{"compound": "calcium thioaluminate", "space_group": "I422, tetragonal", "system": "+1.6% axial strain along [100] at fixed cross-section", "method": "DFT-PBEsol", "remark": "without LO-TO splitting", "highest zone-center phonon frequency [cm⁻¹]": 506}
{"compound": "Pb2RuBiO6", "space_group": "Fm-3m, cubic", "system": "lattice fixed to that of Ba2RuBiO6", "method": "MVS", "net magnetic moment [μB per atom]": 0.3}
{"compound": "BaLaZnNbO6", "space_group": "P1, triclinic", "system": "uniaxially strained by -1% along [001]", "method": "DFT-HSE06", "computed band gap [eV]": 4.9}
{"compound": "C6H6In2F2O4", "space_group": "P-1", "system": "at 0.5 GPa", "method": "PET-OMat-S+D3(BJ) (machine-learned potential)", "volume [Å³ per atom]": 11}
{"compound": "ScInS2", "space_group": "P6_3/mmc, hexagonal", "system": "(10-10)-plane biaxial strain: +0.5%", "method": "DFT-r2SCAN", "hole mass (harmonic mean over directions) [m_e]": 0.303, "energy relative to the unstrained cell [meV/atom]": 0.392, "mean in-plane stress, positive in tension [GPa]": 0.554}
{"compound": "Zn2MnPN4", "space_group": "Amm2", "method": "HISS", "hole mass (harmonic mean over directions) [m_e]": 0.626, "largest spin moment on one atom [μB]": 3.604}
{"compound": "ordered GaAs0.75Sb0.25", "space_group": "P-4m2, tetragonal", "system": "lattice fixed to that of In4As3Sb", "method": "Hartree-Fock", "computed band gap [eV]": 4.8, "expt.": "GaAs0.75Sb0.25 (alloy, F-43m): band gap = 1.08 eV (film, 300 K, photoemission)"}
{"compound": "AgIn2BiSe2", "space_group": "I-4m2, tetragonal", "method": "DFT-HSE06", "computed band gap [eV]": 0.0}
{"compound": "D024 TiNi3", "method": "TPSS", "computed band gap [eV]": 0.0}
{"compound": "PbSn2Se2Te", "space_group": "Cmc21", "method": "PET-OMat-S (machine-learned potential)", "bulk modulus [GPa]": 25}
{"compound": "bcc Ar", "space_group": "Im-3m", "method": "HSEsol", "computed smallest direct gap [eV]": 10.16, "expt.": "Ar (Fm-3m): band gap = 14.15 eV"}
{"compound": "HfZrTiS3Se3", "space_group": "Cm, monoclinic", "method": "TASK", "onset of strong absorption (10 per μm) [eV]": 1.654, "reflectance at 589 nm [%]": 37.35, "refractive index at 589 nm": 3.793, "extinction coefficient at 589 nm": 1.115, "refractive index at 193 nm": 2.102, "extinction coefficient at 193 nm": 1.609}